{"compound": "Sr4Mg5La", "space_group": "P4/mmm", "system": "(110) surface, 11.5 Å film", "method": "DFT-r2SCAN", "surface energy σ [J m⁻²]": 0.56}
{"compound": "tetragonal TaNi2Al5", "space_group": "I4/mmm", "method": "SG4", "density of states N(E) averaged over approximately E_F ± 0.2 eV [states/eV per atom]": 0.288}
{"compound": "hexagonal Bi2Ge3O9", "space_group": "P6_3/m", "system": "indium substituting for bismuth, 1-in-4 replacement", "method": "r2SCAN+D3(BJ)", "theoretical widest gap in the density of states around E_F [eV]": 2.787, "theoretical HOMO-LUMO gap [eV]": 2.787}
{"compound": "trigonal Ti2Sn2SSe7", "space_group": "P3m1", "system": "neutral selenium self-interstitial, vs. pure elements, 36 atoms/cell", "method": "rVV10", "remark": "doubtful: the cells may differ in a second way, such as a distortion that only some of them made, so their differences needn't come from the stated change", "defect formation energy [eV]": 0.99}
{"compound": "L12 Fe3Pt", "space_group": "Pm-3m", "system": "antimony substituting for platinum, 1-in-8 replacement", "method": "PET-OMat-S (machine-learned potential)", "substitution energy [eV]": 0.96}
{"compound": "monoclinic Sn2Ge2SeTe3", "space_group": "Cm", "method": "PBE0", "remark": "doubtful", "theoretical band gap E_g [eV]": 1.10}
{"compound": "monoclinic Sc8P2As2BiSb3", "space_group": "C2/m", "method": "PET-OMat-S (machine-learned potential)", "v_t (polycrystal) [km/s]": 2.709, "θ_D from elastic constants [K]": 317.2}
{"compound": "tetragonal Ba4CaF10", "space_group": "I4/m", "system": "(100) surface, 9.5 Å thick film", "method": "DFT-HSE06", "surface energy σ [J m⁻²]": 0.88}
{"compound": "tetragonal Ti5ZnSb2", "space_group": "I4/mcm", "system": "(101) surface, 9.2 Å thick film", "method": "PET-OMAD-S (machine-learned potential)", "surface energy σ [J m⁻²]": 1.61}
{"compound": "orthorhombic ScPdSi", "space_group": "Pnma", "system": "tin substituting for silicon, 1-in-8 replacement", "method": "SOGGA", "density of states N(E) averaged over approximately E_F ± 0.4 eV [states/eV per atom]": 0.542}
{"compound": "orthorhombic CrCoB", "space_group": "Fmmm", "method": "HSE12s", "density of states N(E) averaged over approximately E_F ± 0.4 eV [states/eV per atom]": 0.229, "spin polarization near the Fermi level [%]": 3.22, "maximum site-projected spin moment [Bohr magnetons]": 2.837}
{"compound": "AgSnCrSe3", "space_group": "Cmcm", "system": "(010) surface, 14.4 Å film", "method": "PBEsol+DMFT", "max. long-lived d moment (PM state) [Bohr magnetons]": 3.339, "highest instantaneous on-site magnetic moment of the d electrons [Bohr magnetons]": 3.542}
{"compound": "Fe5Co6Si", "space_group": "Immm", "system": "neutral Fe vacancy (site 2 of 3), 24-atom cell, from the pure elements", "method": "WC", "remark": "doubtful: it includes the strain energy of another functional's geometry", "defect formation energy [eV]": 1.91}
{"compound": "Rb2ReCl6", "space_group": "Fm-3m", "method": "LDA (VWN)", "remark": "not the ground state", "theoretical band gap E_g [eV]": 0.65}
{"compound": "Ag2Te2Se", "space_group": "P-1", "system": "P substituting for Te, 1 in 14", "method": "DFT-r2SCAN", "density of states N(E) averaged over approximately E_F ± 0.4 eV [states/eV per atom]": 0.481}
{"compound": "monoclinic Si2S3Se", "space_group": "Cm", "system": "chlorine substituting for sulfur (site 2 of 3), 1-in-24 replacement", "method": "rVV10", "theoretical widest gap in the density of states around E_F [eV]": 1.742, "theoretical HOMO-LUMO gap [eV]": 0.107}
{"compound": "monoclinic Pd4CuIn", "space_group": "C2/m", "system": "zinc substituting for palladium (next to 2 Cu, 3 In and 7 Pd), 1-in-24 replacement", "method": "BEEF-vdW", "remark": "doubtful: it includes the strain energy of another functional's geometry", "substitution energy [eV]": -0.34}
{"compound": "IrGe2", "space_group": "Fm-3m", "system": "Si substituting for Ge, 1 in 16", "method": "BLYP", "density of states N(E) averaged over approximately E_F ± 0.4 eV [states/eV per atom]": 0.431}
{"compound": "cubic ZnSn2", "space_group": "Fm-3m", "system": "neutral vacancy on the tin sublattice, 24-atom supercell", "method": "vdW-DF-cx", "remark": "doubtful", "density of states N(E) averaged over approximately E_F ± 0.4 eV [states/eV per atom]": 0.428}
{"compound": "chalcopyrite CuAlSe2", "space_group": "I-42d", "system": "nickel substituting for copper, x_Ni = 25%", "expt.": "undoped CuAlSe2 (chalcopyrite, I-42d): band gap 2.7 eV (298 K)", "method": "MN12-SX", "theoretical widest gap in the density of states around E_F [eV]": 1.682, "theoretical HOMO-LUMO gap [eV]": 1.682, "net magnetic moment of the simulation cell (spin only) [Bohr magnetons]": 1, "maximum site-projected spin moment [Bohr magnetons]": 1.009}
{"compound": "tetragonal LaCu2GeSi", "space_group": "I4mm", "method": "optPBE-vdW", "density of states N(E) averaged over approximately E_F ± 0.4 eV [states/eV per atom]": 0.290}
{"compound": "rhombohedral In3Ga3Se8", "space_group": "R-3m", "method": "MS-B86bl", "density of states N(E) averaged over approximately E_F ± 0.4 eV [states/eV per atom]": 0.267}
{"compound": "δ-WC", "system": "manganese substituting for tungsten, 1-in-18 replacement", "method": "AM05", "remark": "doubtful: it includes the strain energy of another functional's geometry", "substitution energy [eV]": 1.06}
{"compound": "triclinic Cu3Nb2O8", "space_group": "P-1", "system": "(001) surface, 11.5 Å thick film", "method": "DFT-PBEsol", "remark": "not the ground state", "surface energy σ [J m⁻²]": 0.92}
{"compound": "SrCa2Ga", "space_group": "P4/mmm", "system": "(110) surface, 7.9 Å film", "method": "OFR2", "density of states N(E) averaged over approximately E_F ± 0.2 eV [states/eV per atom]": 0.964}
{"compound": "tetragonal ScTiAl6", "space_group": "P4/mmm", "system": "neutral aluminum-on-titanium antisite defect, 64-atom supercell", "method": "vdW-DF", "density of states N(E) averaged over approximately E_F ± 0.4 eV [states/eV per atom]": 0.416}
{"compound": "tetragonal Cs2PbCl2Br2", "space_group": "I4/mmm", "method": "HISS+SOC", "theoretical band gap E_g [eV]": 2.65}
{"compound": "V7Mo2", "space_group": "C2/m", "system": "(100) surface, 17.9 Å film", "method": "HISS", "theoretical band gap E_g [eV]": 0.00}
{"compound": "tetragonal AgAl3As2Te2", "space_group": "P-4m2", "method": "HISS", "theoretical band gap E_g [eV]": 1.82}
{"compound": "B-Ta2O5", "space_group": "C2/c", "system": "Ir substituting for Ta, 25% Ir", "expt.": "undoped Ta2O5 (phase not stated): band gap 3.85 eV (crystalline)", "method": "DFT-r2SCAN", "theoretical widest gap in the density of states around E_F [eV]": 1.484, "theoretical HOMO-LUMO gap [eV]": 0.068}
{"compound": "TlHgCl3", "space_group": "Pnma", "system": "(010) surface, 4.3 Å film", "expt.": "bulk TlHgCl3 (Pnma): band gap 2.74 eV (single crystal, 292 K, optical absorption edge)", "method": "DFT-HSE06", "theoretical E_g (direct) [eV]": 4.269}
{"compound": "tetragonal TiTaIn2", "space_group": "P4/mmm", "system": "(110) surface, 6.2 Å thick film", "method": "DFT-PBEsol", "density of states N(E) averaged over approximately E_F ± 0.2 eV [states/eV per atom]": 0.958}